Compound & Space group & Case & Theory & Remark & Highest zone-center phonon [cm-1] & experiment \\
\hline
L12 ZrAl3 & Pm-3m & at 12 GPa & EAM (force field) & without LO-TO splitting & 327 & - \\
Al$_{4}$Pd$_{5}$Mg & P4/mmm & - & PET-OMat-S (machine-learned potential) & without LO-TO splitting & 303 & - \\
Mg4PdCu & I422 & - & BLYP & without LO-TO splitting & 260 & - \\
ordered Ge$_{2.5}$Si$_{1.5}$C & R3m & - & PET-MAD-S 1.6 (machine-learned potential) & without LO-TO splitting & 661 & - \\
SnSb2Te4 & R-3m & -1.2% biaxial strain in the (0001) plane & r2SCAN+rVV10 & without LO-TO splitting & 173 & unstrained SnSb2Te4 (R-3m): highest zone-centre phonon = 160.9 cm⁻¹ (Raman scattering) \\
Zn$_{2}$Ag$_{2}$LaMg & P$\bar{3}$m1 & - & DFT-PBEsol & without LO-TO splitting & 211 & - \\
LiAu$_{3}$ & Pm$\bar{3}$m & - & DFT-HSE06 & without LO-TO splitting & 285 & - \\
TiZrSr$_{2}$O$_{6}$ & Pm & - & SevenNet-0 (machine-learned potential) & without LO-TO splitting & 801 & - \\
ZnRhMg & Amm2 & biaxially strained by +3% in the (100) plane & DFT-PBEsol & without LO-TO splitting & 332 & - \\
AlHg$_{3}$La & I4mm & biaxially strained by -0.5% in the (001) plane & DFT-r2SCAN & without LO-TO splitting & 296 & - \\
η-Sn$_{4}$Au & Ccce & uniaxial [100] strain of +3% & DFT-PBEsol & without LO-TO splitting & 138 & - \\
Ni$_{2}$Ta$_{3}$ & I4/mmm & - & DFT-PBEsol & without LO-TO splitting & 221 & - \\
TiVSiC$_{3}$ & P3m1 & at p = 6 GPa & DFT-HSE06 & without LO-TO splitting & 838 & - \\
Rb2MoOBr5 & I4mm & on the lattice of Cs2MoOBr5 & DFT-PBEsol & without LO-TO splitting & 961 & - \\
Hg$_{3}$MgS$_{2}$Te$_{2}$ & Pm & biaxially strained by +0.8% in the (001) plane & DFT-r2SCAN & without LO-TO splitting & 344 & - \\
Tl$_{3}$ClBr$_{2}$ & P$\bar{3}$m1 & - & PBEsol+SOC & without LO-TO splitting & 135 & - \\